Computed values

Formula & Symmetry & observed & Functional & Remark & Cell volume per atom [A^3/atom] \\
\hline
BaAg2InSn & Imm2, orthorhombic & - & r2SCAN & - & 27.1 \\
HfZrN2 & P-6m2, hexagonal & - & PBEsol & - & 11.6 \\
Ta3CuAu2Zn6 & Cmmm, orthorhombic & - & HSE06 & - & 15.5 \\
zinc-blende SiGe & F-43m & - & BEEF-vdW & - & 22.1 \\
Hf3N2 & R-3c, rhombohedral & - & PBEsol & - & 13.6 \\
Hf3Pb & Pm-3m & - & PBEsol & - & 21.5 \\
TlIn2N3O6 & C2, monoclinic & - & MACE-MPA-0 (machine-learned potential) & doubtful: it relaxed to a cell whose proportions differ from the given one's by over 8% & 17.7 \\
Ti4Mo3 & C2/m, monoclinic & - & PBEsol & - & 15.6 \\
TiMo3 & Fm-3m, cubic & - & PET-OMat-S (machine-learned potential) & - & 15.7 \\
Ru3GaAl2 & Cmmm & - & PBEsol & - & 13.2 \\
Hf5Se8 & C2/m & - & PBEsol & - & 22.6 \\
InAl3As2Sb2 & Cm, monoclinic & - & r2SCAN & - & 27.4 \\
Al3GaNPAs2 & Cm, monoclinic & - & PBEsol & - & 18.5 \\
Zr3Fe2Cu & P4/mmm & - & EAM (force field) & - & 15.8 \\
Ti4CSb2 & I4/mmm, tetragonal & - & PBEsol & - & 16.8 \\
Mn9Si2Ge & P-3m1, trigonal & - & PBEsol & - & 11.2 \\
Ti4Cu9Ag3 & Pm-3m, cubic & - & r2SCAN & - & 13.7 \\
MgTeO4 & F-43m, cubic & - & MS1 & - & 26.7 \\
Mg6Sn2O & P-3m1, trigonal & - & r2SCAN & - & 19.0 \\
KZnP & P6_3/mmc, hexagonal & volume = 24.48 Å³/atom (diffraction) & HSE06 & - & 24.7 \\
Ti2W2Co2NiPt & Cmmm, orthorhombic & - & PBEsol & - & 13.2 \\
Mo6PtGa & Pm-3, cubic & - & BEEF-vdW & - & 15.6 \\
RuWO5 & Amm2, orthorhombic & - & PET-MAD-S 1.6 (machine-learned potential) & - & 12.9 \\
CoPtCu12 & R-3, rhombohedral & - & r2SCAN & not the ground state & 11.8 \\
Sc3PdAg2 & P4/mmm & - & PBEsol & - & 18.7 \\
alpha-Zr2N2S & - & volume = 14.43 Å³/atom (diffraction) & r2SCAN+SOC & - & 14.6 \\
Ag2CdGeSeTe3 & Ama2, orthorhombic & - & PBEsol & - & 29.7 \\
MgSc4C2S & P-6m2, hexagonal & - & PET-OMat-S (machine-learned potential) & - & 17.6 \\
FeBiSbF8 & Cm, monoclinic & - & PET-OMat-S (machine-learned potential) & - & 15.3 \\
BaPdO3 & P6_3mc, hexagonal & - & PBEsol & - & 14.8 \\
Sr2RhGa & R3m & - & MACE-MPA-0 (machine-learned potential) & - & 33.0 \\
NbTa4Mo & P-1, triclinic & - & PET-OMat-S (machine-learned potential) & - & 17.8 \\